{"formula": "PdSn4", "sg": "Ccce", "case": "+1% uniaxial strain along [100]", "xc": "r2SCAN", "a [Å]": 6.548, "lattice parameter b [Å]": 11.64, "c [Å]": 6.372, "theoretical density [g/cc]": 7.946, "mean nearest-neighbor separation [Å]": 2.808, "minimum first-shell distance around Pd [Å]": 2.808, "observed": "PdSn4 (Ccce): a = 6.441 Å (298 K, Bond X-ray diffractometry, on the paper's own axes)"}
{"formula": "Ge2MnY", "sg": "Cmcm, orthorhombic", "xc": "PBEsol", "remark": "not the ground state", "volume [Å^3/atom]": 18}
{"formula": "Pd2Ta3", "sg": "I4/mmm, tetragonal", "case": "(100) plane strained biaxially by +1.5%", "xc": "r2SCAN", "remark": "doubtful", "strain energy [meV per atom]": 3.020}
{"formula": "Ir5Ag", "sg": "P4/mmm", "xc": "PBEsol", "C33 [GPa]": 415.5, "C44 [GPa]": 151.4, "Poisson's ratio (Hill)": 0.280, "speed of sound (longitudinal, polycrystalline) [km s⁻¹]": 5.006, "polycrystalline shear wave velocity [km s⁻¹]": 2.769, "θD from elastic constants [K]": 376.7}
{"formula": "Co5Ir", "sg": "C2/m, monoclinic", "xc": "PBEsol", "net magnetic moment μ [μ_B/atom]": 1.3}
{"formula": "LuMgSn2", "sg": "P4/nmm, tetragonal", "xc": "WC", "density of states within about 0.2 eV of the Fermi energy [states/eV per atom]": 0.492}
{"formula": "B2C2La3O2", "sg": "C2/m, monoclinic", "xc": "MACE-MPA-0 (machine-learned potential)", "isotropic shear modulus μ (Hill approximation) [GPa]": 45.99, "modulus of elasticity (Hill average) [GPa]": 119.2, "Poisson's ratio (Hill)": 0.296, "speed of sound (longitudinal, polycrystalline) [km s⁻¹]": 5.126, "polycrystalline shear wave velocity [km s⁻¹]": 2.760, "θD from elastic constants [K]": 371.1}
{"formula": "O2V", "sg": "Pbcn, orthorhombic", "xc": "SCAN+rVV10", "net magnetic moment μ [μ_B/atom]": 0.3}
{"formula": "NbWGe2Si2", "sg": "C2/m", "case": "+0.8% biaxial strain in the (001) plane", "xc": "r2SCAN", "theoretical E_gap [eV]": 0.0}
{"formula": "As2BIn", "sg": "P3m1, trigonal", "xc": "RPA@r²SCAN", "ΔHf [eV/atom]": 0.2}
{"formula": "Cd5MgSeTe5", "sg": "P3m1, trigonal", "xc": "PBEsol", "ΔHf [eV/atom]": -0.5}
{"formula": "Ir3Mn2Zn", "sg": "P4/mmm, tetragonal", "xc": "PBEsol+DMFT", "remark": "not the ground state", "largest local d moment surviving at long times in the paramagnet [μ_B]": 1.281, "maximum short-time (τ = 0) d-shell moment [μ_B]": 2.388, "quasiparticle mass renormalisation": 2.248}
{"formula": "ordered Mg0.5Cd0.5SiAs2", "sg": "Ama2, orthorhombic", "xc": "PET-MAD-S 1.6 (machine-learned potential)", "polycrystalline shear wave velocity [km s⁻¹]": 2.520, "θD from elastic constants [K]": 289.6}
{"formula": "InNi3", "sg": "Pm-3m, cubic", "xc": "rVV10", "theoretical E_gap [eV]": 0.0, "observed": "InNi3 (P63/mmc): band gap = 0 eV (a metal, no gap)"}
{"formula": "FeGa3Ir2", "sg": "P4/mmm, tetragonal", "xc": "HSE06", "remark": "without LO-TO splitting", "highest Γ-point phonon frequency [cm-1]": 282}
{"formula": "V2Ir3Zn", "sg": "P4/mmm", "xc": "MGGAC", "density of states within about 0.4 eV of the Fermi energy [states/eV per atom]": 0.812}
{"formula": "ordered Mg0.4Cd0.4Zn0.2Se", "sg": "Imm2, orthorhombic", "xc": "PET-OMat-S (machine-learned potential)", "min. optical phonon freq. at Γ (imag. as negative) [cm-1]": 36.63}
{"formula": "In5GaAs2Sb4", "sg": "Cm", "case": "-0.5% biaxial strain in the (010) plane", "xc": "sX-LDA", "theoretical E_gap [eV]": 0.0}
{"formula": "CoFe3MnNi", "sg": "P4mm, tetragonal", "case": "under biaxial strain of +1.6% in the (001) plane, other dimensions fixed", "xc": "optB86b-vdW", "net magnetic moment μ [μ_B/atom]": 1.9}
{"formula": "AsSc2Te", "sg": "R-3m, rhombohedral", "xc": "HSE06", "volume [Å^3/atom]": 23}
{"formula": "Al2CuNSe2", "sg": "I-4m2, tetragonal", "xc": "PBEsol", "ΔHf [eV/atom]": -0.7}
{"formula": "AlNi3U2", "sg": "P63/mmc, hexagonal", "case": "+0.8% uniaxial strain parallel to [11-20]", "xc": "PBEsol", "density of states within about 0.4 eV of the Fermi energy [states/eV per atom]": 1.790, "spin polarisation of the electronic states near the Fermi level [%]": 18.53, "maximum atom-resolved spin moment [μ_B]": 0.844, "strain energy [meV per atom]": 0.440, "uniaxial stress (tension positive) [GPa]": 1.073}
{"formula": "C4H8N3O4P", "sg": "P1, triclinic", "xc": "RPA@r²SCAN", "ΔHf [eV/atom]": -0.6}
{"formula": "Gd2S3-type Y2O3", "sg": "Pnma", "case": "-0.8% biaxial strain in the (001) plane", "xc": "r2SCAN", "a [Å]": 5.929, "lattice parameter b [Å]": 3.290, "c [Å]": 13.03, "theoretical density [g/cc]": 5.901, "mean nearest-neighbor separation [Å]": 2.260, "minimum first-shell distance around O [Å]": 2.212, "observed": "unstrained Y2O3 (cubic, Mn2O3 type, Ia-3): density = 5.01 g/cm³ (X-ray cell dimensions)"}